Simulation summary

tetradymite-type Sb2SeTe2, Ti_Sb defect, 1/14 substitution by r²SCAN0 -> maximum local spin moment 0.058 Bohr magnetons
FeMoO4Cl in P4/nmm by TASK (remark: not the ground state) -> maximum local spin moment 4.194 Bohr magnetons
HgZn2Se2Te in P3m1, no. 156, Fe_Zn defect (next to 4 Se), 1/8 substitution by r2SCAN -> maximum local spin moment 3.470 Bohr magnetons
CsYMnBr6 in P312, (11-20) surface, 3.5 Å film by EV93 -> maximum local spin moment 4.399 Bohr magnetons
RbAmO2F2(11-20) in R-3m, no. 166, 4.2 Å thick layer by HSE12s -> maximum local spin moment 3.510 Bohr magnetons
Li4MoO5 in P-1, no. 2, P_O defect (site 2 of 5), 1/20 substitution by PBEsol (remark: doubtful: differences from other cells or methods may come from unequal k-meshes, smearings or other settings) -> maximum local spin moment 0.364 Bohr magnetons
Cr2Se3 in P-31c by HISS -> maximum local spin moment 3.227 Bohr magnetons; vs observed: Cr2Se3 (R-3): ordered moment = 2.6 μB (for Cr, 6.5 K, quoted from the magnetic structure study of Adachi et al.)
KLiCu2Cl4 in I222, neutral Cl vacancy, 32-atom cell by MS1 (remark: doubtful: the result may have an error that comes from the set-up or the analysis) -> maximum local spin moment 0.169 Bohr magnetons
Sr2SbSnP in P-1, no. 2, Cd_Sb defect, 1/6 substitution by RS-DDH (remark: doubtful: the result may have an error that comes from the set-up or the analysis) -> maximum local spin moment 0.072 Bohr magnetons
CoC4N2H8O4 in C2/m, no. 12 by HISS -> maximum local spin moment 2.731 Bohr magnetons
BaV2CoO8(10-10) in P-3, no. 147, 13.4 Å thick layer by HSE06 -> maximum local spin moment 1.023 Bohr magnetons
Sr2CrTaO6 in I4/m, neutral Sr vacancy, 30-atom cell by r²SCAN+rVV10 (remark: not the ground state; doubtful: the run may have ended in a false, metastable or unconverged electronic or spin state) -> maximum local spin moment 2.178 Bohr magnetons
MgVO3 in Cmcm by r2SCAN -> maximum local spin moment 0.789 Bohr magnetons
copper niobate (CuNb2O6) in P-1, no. 2, (100) face, 3.6 Å thick layer by HSE06 (remark: not the ground state) -> maximum local spin moment 0.758 Bohr magnetons
ZrUS2Se2 in Pmn2_1, no. 31 by HSE06 -> maximum local spin moment 1.842 Bohr magnetons
Na2MnGeO4 in Pc, no. 7 by r2SCAN -> maximum local spin moment 4.177 Bohr magnetons
hexagonal InGaO3, Be_Ga defect, 1/6 substitution by PBEsol -> maximum local spin moment 0.229 Bohr magnetons
Cs2AuMnBr6 in I4/mmm, no. 139 by HSE06 -> maximum local spin moment 4.122 Bohr magnetons
VSi2O6(001) in C2/c, no. 15, 5.0 Å thick layer by r2SCAN -> maximum local spin moment 0.826 Bohr magnetons
ZnN2H4Te in P21, neutral H vacancy (site 1 of 4), 32-atom cell by PBEsol (remark: doubtful: the result may have an error that comes from the set-up or the analysis) -> maximum local spin moment 0.211 Bohr magnetons
BaOsF6(11-20) in R-3, no. 148, 3.7 Å thick layer by AM05 -> maximum local spin moment 1.427 Bohr magnetons
YTiF6 in Fm-3m, (001) surface, 4.1 Å film by HSE06 -> maximum local spin moment 0.742 Bohr magnetons
Zr2TaFe, slab model of the (110) surface, approximately 9 Å thick by HSEsol (remark: doubtful) -> maximum local spin moment 2.311 Bohr magnetons
Ca3CoMnO6 in R-3c, no. 167 by r2SCAN -> maximum local spin moment 2.641 Bohr magnetons
La2FeSnO6 in R-3 by PBEsol (remark: not the ground state) -> maximum local spin moment 3.417 Bohr magnetons
NbNi3Se4 in P-43m, no. 215 by TM (remark: doubtful: the moment doesn't fit the electron count, so bands are partly filled on this k-mesh) -> maximum local spin moment 0.752 Bohr magnetons
VNbO4(110) in C2/m, no. 12, 11.0 Å thick layer by HSE06 -> maximum local spin moment 1.620 Bohr magnetons
delafossite YCuO2 in R-3m, Bi substituting for Cu, 1 in 13 by PBEsol (remark: doubtful: two programs disagree under PBEsol) -> maximum local spin moment 0.232 Bohr magnetons
SbFeO2F2 in C2/c, no. 15 by PBEsol -> maximum local spin moment 3.839 Bohr magnetons
UCu2P2O10 in C2/m, no. 12 by vdW-DF2 -> maximum local spin moment 0.619 Bohr magnetons
La3MoO6 in R-3 by AM05 (remark: not the ground state) -> maximum local spin moment 2.368 Bohr magnetons
RbKFe2Se4 in C2, no. 5 by r2SCAN -> maximum local spin moment 3.418 Bohr magnetons